With PET-OMAD-S (machine-learned potential), we obtain for Ti6InBi (space group Pm-3, No. 200) a bulk modulus of 107 GPa.
Calculations on Zn3Sn (space group R-3m, No. 166) with GGA-PBEsol yield a formation energy of 0.14 eV per atom.
With DFT-LDA, we obtain for AlAs a bulk modulus of 76 GPa. In experiments on it, the bulk modulus is 74 GPa (X-ray diffraction in a diamond anvil cell).
With GGA-PBEsol, we obtain for Ti2RuAgAl2 (space group P-6m2, No. 187) (remark: without LO-TO splitting) a highest zone-center phonon frequency of 339 cm⁻¹.
Calculations on La5LuBi2O6 (space group Cm, No. 8) with r²SCAN yield a volume of 21.8 Å³ per atom.
Calculations on orthorhombic NiSi (space group Pnma, No. 62) with GGA-PBEsol (remark: without LO-TO splitting) yield a highest zone-center phonon frequency of 413 cm⁻¹. As measured, NiSi (Pnma) has a highest zone-centre phonon of 398 cm⁻¹ (film, Raman scattering at room temperature).
Calculations on LaAuAl3 (space group I4mm) with r²SCAN+rVV10 yield a density of states within about 0.2 eV of the Fermi level of 0.236 states/eV per atom.
With MACE-MPA-0 (machine-learned potential), we obtain for Sr2ScRuO6 (space group Fm-3m, No. 225) (remark: not the ground state) a formation energy of -2.61 eV per atom.
Calculations on Ag3Hg2In3Te8 (space group P-4, No. 81) with r²SCAN+rVV10+SOC (remark: doubtful: it includes the strain energy of another functional's geometry) yield a formation energy of -0.28 eV per atom.
With HSE, we obtain for D022 VNi3 (space group I4/mmm, No. 139) a density of states within about 0.2 eV of the Fermi level of 0.353 states/eV per atom and a mean Fermi velocity of 4.605 10⁵ m/s.
With rigid-ion Morse (force field), we obtain for ordered Sr0.25Ca0.75O (space group Pm-3m, No. 221) a volume of 14.5 Å³ per atom.
With r²SCAN, we obtain for ordered Sn0.5Ge0.5S0.5Se0.5 (space group R3m, No. 160) (biaxially strained by +4.5% in the (0001) plane, cell otherwise fixed) a calculated band gap of 0.72 eV.
Calculations on ordered AlP0.5Sb0.5 (space group I-42d, No. 122) with GGA-PBEsol yield a lowest optical phonon at the zone centre (negative if imaginary) of 79.10 cm⁻¹, a mean lattice thermal conductivity at 300 K of 25.06 W/(m K), a lattice thermal conductivity across the c axis at 300 K of 25.96 W/(m K), a lattice thermal conductivity along the c axis at 300 K of 23.26 W/(m K) and a mean lattice thermal conductivity at 300 K with a single isotope of each element of 25.33 W/(m K).
Calculations on CoRu3 (space group P4/mmm, No. 123) with HSE yield a density of states within about 0.4 eV of the Fermi level of 0.840 states/eV per atom.
Calculations on ordered Li2S0.5Se0.5 (space group P4/mmm, No. 123) with PET-MAD-S 1.6 (machine-learned potential) yield a formation energy of -1.48 eV per atom.
Calculations on AgPdH3 (space group P6_3/mmc, No. 194) with GGA-PBEsol yield a lowest optical phonon at the zone centre (negative if imaginary) of -490.8 cm⁻¹.
With PET-OMat-S (machine-learned potential), we obtain for LaHf2In3 (space group P4/mmm) (remark: doubtful: the cell is unstable against strain in DFT) an elastic constant C11 of 58.63 GPa, an elastic constant C12 of 99.98 GPa, an elastic constant C13 of 55.19 GPa, an elastic constant C33 of 92.35 GPa and an elastic constant C44 of 37.74 GPa.
Calculations on HfZr2S6 (space group P-31m) with PET-OMAD-S+D3(BJ) (machine-learned potential) yield a mean lattice thermal conductivity at 300 K of 7.300 W/(m K), a lattice thermal conductivity across the c axis at 300 K of 9.402 W/(m K), a lattice thermal conductivity along the c axis at 300 K of 3.098 W/(m K) and a mean lattice thermal conductivity at 300 K with a single isotope of each element of 7.390 W/(m K).
Calculations on Cs4TlBr5 (space group I4, No. 79) ((001) biaxial strain, ε = +1%) with DFT-LDA yield an energy relative to the unstrained cell of 1.438 meV/atom and a mean in-plane stress, positive in tension of 0.558 GPa.
Calculations on MoSiC2 (space group P63mc) with SCAN yield a volume of 11.6 Å³ per atom.
Calculations on Hf2TiSnC4 (space group P3m1, No. 156) with HSE yield a formation energy of -0.12 eV per atom.
With DFT-LDA, we obtain for Cd5HgTe6 (space group P3m1, No. 156) a mean electron effective mass of 0.03 electron masses.
Calculations on zinc-blende GaAs (space group F-43m) (+4.5% uniaxial strain along [001]) with GGA-PBEsol yield a volume of 23.1 Å³ per atom. In experiments on unstrained GaAs (F-43m), the volume is 22.59 Å³/atom (diffraction).
Calculations on Rb5AuO2Te (space group P4/mmm) with HSE yield a calculated smallest direct gap of 2.441 eV.
Calculations on V2TiWS8 (space group Pmm2, No. 25) with DFT-LDA (remark: doubtful: it includes the strain energy of another functional's geometry) yield a formation energy of -1.08 eV per atom.
Calculations on ordered Zr0.5Ti0.5GeSb (space group P4mm, No. 99) with r²SCAN yield a volume of 20.0 Å³ per atom.
Calculations on RuNbCN (space group Amm2, No. 38) with GGA-PBEsol yield a formation energy of -0.21 eV per atom.
With r²SCAN, we obtain for Sr2PtO4 (space group Cmmm, No. 65) (cell parameters taken from Ca2PtO4) (remark: without LO-TO splitting) a highest zone-center phonon frequency of 579 cm⁻¹.
With r²SCAN, we obtain for TaIrSi (space group F-43m, No. 216) ((001) biaxial strain, ε = -1.5%) a lowest optical phonon at the zone centre (negative if imaginary) of 202.9 cm⁻¹, a mean lattice thermal conductivity at 300 K of 50.43 W/(m K), a lattice thermal conductivity across the c axis at 300 K of 51.01 W/(m K), a lattice thermal conductivity along the c axis at 300 K of 49.27 W/(m K) and a mean lattice thermal conductivity at 300 K with a single isotope of each element of 51.08 W/(m K).
Calculations on InAlCl6 (space group C2) (+1% biaxial strain in the (001) plane) with M06-SX yield a calculated smallest direct gap of 5.736 eV.
With r²SCAN, we obtain for LiSbAs2 (space group I-42d, No. 122) a hole mass (harmonic mean over directions) of 0.236 m_e.
Calculations on CuGaC4N4 (space group P-43m, No. 215) with r²SCAN yield a volume of 19.6 Å³ per atom.